{"compound": "C7H5N (phenyl cyanide)", "space_group": "No. 7", "method": "HISS", "electron effective mass [electron masses]": 2.01}
{"compound": "Sr2AgAuBi2", "space_group": "No. 115", "system": "uniaxially strained by -1% along [100]", "method": "DFT (r2SCAN)", "lattice constant c [Å]": 7.168, "density [g/cm³]": 8.189, "mean distance to the nearest neighbour [Å]": 3.068, "shortest distance from Sr to its first shell of neighbours [Å]": 3.067, "longest distance from Sr to its first shell of neighbours [Å]": 3.118, "mean transverse strain [%]": 0.343}
{"compound": "USbAsO6", "system": "isolated sheet, +2% equibiaxial in-plane strain", "method": "hybrid DFT (HSE06)", "mean distance to the nearest neighbour [Å]": 1.822, "height between the outermost atoms [Å]": 3.371, "shortest distance from U to its first shell of neighbours [Å]": 1.744, "longest distance from U to its first shell of neighbours [Å]": 1.753}
{"compound": "chalcopyrite magnesium silicon arsenide", "space_group": "No. 122", "system": "under +0.75% shear between [100] and [001]", "method": "CAM-B3LYP", "theoretical smallest direct gap [eV]": 4.470, "median energy of the optical transitions [eV]": 7.667, "measured": "unstrained MgSiAs2 (I-42d): band gap 1.83 eV"}
{"compound": "Mg2Y2O5", "space_group": "No. 194", "method": "vdW-DF2", "remark": "doubtful", "hole mass (harmonic mean over directions) [m_e]": 1.520}
{"compound": "Fe3SnSe2", "space_group": "P63/mmc", "system": "on the lattice of Fe3SnTe2", "method": "PBEsol+DMFT", "largest lasting moment of a d shell in the paramagnet [μB]": 2.625, "largest instantaneous moment of a d shell [μB]": 2.814}
{"compound": "SnPb9Si2", "space_group": "No. 115", "method": "PET-OMAD-S (machine-learned potential)", "formation energy [eV per atom]": 0.32}
{"compound": "PdPtGe2S6", "space_group": "No. 8", "method": "rev-vdW-DF2", "electron effective mass [electron masses]": 0.49}
{"compound": "Cd2SnGeAs2Sb2", "space_group": "P1", "method": "OFR2", "theoretical band gap [eV]": 0.00}
{"compound": "Ti2FePtNi4Pd4", "space_group": "No. 1", "method": "DFT-PBEsol", "formation energy [eV per atom]": -0.41}
{"compound": "CuSn3O4", "space_group": "No. 99", "system": "under biaxial strain of -1% in the (001) plane", "method": "r²SCAN+rVV10", "density of states within about 0.4 eV of the Fermi level [states/eV per atom]": 0.166, "energy relative to the unstrained cell [meV/atom]": 2.617, "mean in-plane stress, positive in tension [GPa]": -2.384}
{"compound": "Sc3Ga2Al2N7", "space_group": "No. 160", "method": "PET-OMAD-S (machine-learned potential)", "formation energy [eV per atom]": -1.29}
{"compound": "Ru4Co5", "space_group": "No. 139", "method": "SevenNet-l3i5 (machine-learned potential)", "remark": "doubtful: it relaxed to a cell whose proportions differ from the given one's by over 8%", "elastic constant C44 [GPa]": 170.6, "Poisson's ratio (Hill average)": 0.360, "longitudinal speed of sound in a polycrystal [km/s]": 5.540, "transverse speed of sound in a polycrystal [km/s]": 2.589, "elastic Debye temperature [K]": 378.2}
{"compound": "Ni3Zn", "space_group": "No. 139", "method": "MS1", "mean Fermi velocity [10⁵ m/s]": 3.633, "spin polarisation near the Fermi level [%]": -50.57, "largest spin moment on one atom [μB]": 0.770}
{"compound": "Ir3CuN", "space_group": "Pm-3m", "method": "vdW-DF-C09", "bulk modulus [GPa]": 283}
{"compound": "Ta2FeSi2", "space_group": "No. 127", "method": "PET-OMat-S (machine-learned potential)", "elastic constant C44 [GPa]": 122.5, "Poisson's ratio (Hill average)": 0.267, "longitudinal speed of sound in a polycrystal [km/s]": 5.681, "transverse speed of sound in a polycrystal [km/s]": 3.203, "elastic Debye temperature [K]": 437.1}